| compound | symmetry | case | functional | remark | result | experiment |
|---|---|---|---|---|---|---|
| tetragonal CuO2Sn | #99 | biaxially strained by +3% in the (001) plane, cell otherwise fixed | DFT (LDA) | - | total energy per atom referenced to zero strain 22.12 meV/atom; average in-plane stress (σxx + σyy)/2 (tensile > 0) 7.256 GPa | - |
| wurtzite BrLi | - | - | DFT-PBEsol | - | density 2.943 g cm⁻³; average nearest-neighbour interatomic distance 2.514 Å; a-axis lattice constant 4.136 Å; unit cell dimension c 6.616 Å; shortest distance between lithium and a neighbouring atom 2.514 Å | BrLi (NaCl structure, Fm-3m): density = 3.464 g/cm³ |
| Cu5Cl4Br | I4/mmm | - | DFT-PBE | - | cell volume per atom 18 Å3/atom | - |
| hcp Lu | - | - | PET-OMAD-S (machine-learned potential) | - | cell volume per atom 27 Å3/atom | volume = 29.69 Å³/atom (diffraction) |
| orthorhombic HfSi | #65 | - | DFT-PBEsol | - | cell volume per atom 17 Å3/atom | HfSi (Pnma): volume = 16.97 Å³/atom (diffraction) |
| HfNb2CN2 | P3m1 | +2.25% shear strain between [1-100] and [0001] | DFT-PBEsol | - | electronic DOS in a window of about ±0.2 eV centered on the Fermi energy 0.393 states/eV per atom; total energy per atom referenced to zero strain 4.088 meV/atom; shear stress τ 5.151 GPa | - |
| SrTl | Pm-3m | on the lattice of SrHg | DFT-r2SCAN | - | calculated electronic band gap 0.0 eV | - |
| trigonal CdTe2Zn | #156 | biaxially strained by +1% in the (0001) plane, cell otherwise fixed | bond-order (force field) | - | lowest q = 0 optical phonon frequency ν_opt (minus sign if imaginary) 62.14 1/cm | - |
| rhombohedral Nb4Si5W | #166 | cell parameters taken from Hf4WSi5 | DFT-PBEsol | - | electronic DOS in a window of about ±0.2 eV centered on the Fermi energy 0.695 states/eV per atom | - |
| MnCoSn2 | Fm-3m | -1.6% biaxial strain in the (111) plane | LAK | not the ground state | electronic DOS in a window of about ±0.2 eV centered on the Fermi energy 0.781 states/eV per atom; mean Fermi speed 3.715 10⁵ m/s; degree of spin polarisation around EF -49.76 %; largest single-site spin moment (m_max) 3.588 μ_B | - |
| AgAlTe2 | I-42d | +1.5% biaxial strain in the (001) plane | PBE+D3(BJ) | - | calculated minimum direct energy gap 1.307 eV | unstrained AgAlTe2 (I-42d): band gap = 2.27 eV (300 K, room-temperature measurement quoted from Tell et al.) |
| trigonal Al2MoO6 | #162 | - | PET-OMat-S (machine-learned potential) | - | bulk elastic modulus 227 GPa | - |
| monoclinic La2NbO8Ta | #3 | - | LAK | doubtful: it includes the strain energy of another functional's geometry | heat of formation -3.5 eV/atom | - |
| orthorhombic BiSbSe3 | #71 | - | DFT-PBE | - | electronic DOS in a window of about ±0.2 eV centered on the Fermi energy 0.488 states/eV per atom | - |
| La2O2Te | I4/mmm | -2% biaxial strain in the (001) plane | DFT-HSE06 | - | calculated electronic band gap 2.9 eV | - |
| orthorhombic AuNa2P | #63 | uniaxial strain ∥ [001]: +1% | DFT-PBE | - | maximum first-shell bond length around phosphorus 2.406 Å; mean transverse strain ε_trans -0.234 % | - |